Computed values

formula; symmetry; system; lab value; method; remark; result
Zn6S5Se; P-4m2; -; -; PET-OMAD-S+D3(BJ) (machine-learned potential); -; incompressibility 79 GPa
ordered Sn0.125Ge0.875; Amm2; -; -; DFT-r2SCAN; -; "ρ_calc 5.054 g/cc; mean nearest-neighbor separation 2.481 Å; lattice parameter a 4.091 Å; lattice parameter b 9.928 Å; c lattice constant 10.15 Å; average distance from the Sn site to its 4 nearest neighbors 2.605 Å"
TiZrHf2O8; Pmm2; -; -; r2SCANh; -; calculated direct gap Eg,dir 4.845 eV
CdBr2; -; ultrathin sheet; -; DFT-PBE; -; CBM depth below vacuum 4.1 eV
CdSrNa2Sb2; Pmc2_1; -; -; DFT-PBE; doubtful: the gap is so narrow that the bands may be inverted; harmonic mean of the directional hole effective masses 0.128 mₑ
LaKO2; P63/mmc; at 1.5 GPa; -; DFT-PBEsol; -; (V − V0)/V0 -2.056 %
WV2TiN4; Pmm2; -; -; DFT-PBE; -; DOS near EF (about ±0.2 eV) 0.147 states/eV per atom
ScZnTlC2; P-4m2; -; -; MACE-MPA-0 (machine-learned potential); -; volume per atom 16 Å³ per atom
ilmenite-type SnCaO3; -; -; -; rSCAN; -; me* 0.39 mₑ
Zr4HfCN4; R3m; -; -; PET-MAD-S 1.6 (machine-learned potential); -; incompressibility 208 GPa
L10 IrV; P4/mmm; under biaxial strain of +1.5% in the (001) plane; -; DFT-PBE; -; lowest q = 0 optical phonon frequency ν_opt (minus sign if imaginary) 157.0 1/cm
GaAuGeSe4; I-4; -; -; PET-OMat-S+D3(BJ) (machine-learned potential); without LO-TO splitting; highest optical phonon frequency at Γ 274 1/cm
Ni4RhFeMg2C2; I4/mmm; -; -; DFT-PBEsol; -; "ρ_calc 7.020 g/cc; mean nearest-neighbor separation 2.045 Å; lattice parameter a 5.360 Å; c lattice constant 7.676 Å; average distance from the Fe site to its 2 nearest neighbors 1.832 Å"
ZrTaCN; P4/mmm; -; -; PET-MAD-S 1.6 (machine-learned potential); -; volume per atom 12 Å³ per atom
In2Ni3Au; P-6m2; -; -; DFT-PBE; doubtful; DOS near EF (about ±0.2 eV) 0.571 states/eV per atom
CoTl2P2O7; P-42_1m; -; -; DFT-r2SCAN; -; total magnetic moment per atom 0.0 μB/atom
CrSe2; -; ultrathin sheet; -; DFT-r2SCAN; -; total magnetic moment per atom 0.8 μB/atom
Pd6PtFe7; P4/mmm; -; -; DFT-PBE; -; total magnetic moment per atom 1.6 μB/atom
wurtzite CdSe; P6_3mc; -; band gap 1.74 eV (hexagonal); DFT (LDA); -; calculated band gap 0.4 eV
ordered Sn0.3Si0.7; R3m; under biaxial strain of -0.75% in the (0001) plane; -; DFT-PBEsol; -; calculated band gap 0.0 eV
beta-Si3N4; -; 7.5 GPa; Si3N4 (P63/m) at ambient pressure: volume 10.40 Å³/atom (295 K, diffraction); DFT (LDA); -; volume per atom 10 Å³ per atom
PbSi5N8; R-3m; -; -; DFT-PBEsol; -; incompressibility 252 GPa
Ni2FeO3; P-3m1; under biaxial strain of +1.6% in the (10-10) plane; -; DFT-PBEsol; "not the ground state; doubtful"; "DOS near EF (about ±0.2 eV) 0.973 states/eV per atom; degree of spin polarisation around EF -36.51 %"
B2 ZnAu; Pm-3m; -; volume 15.48 Å³/atom (diffraction); optB86b-vdW; -; volume per atom 16 Å³ per atom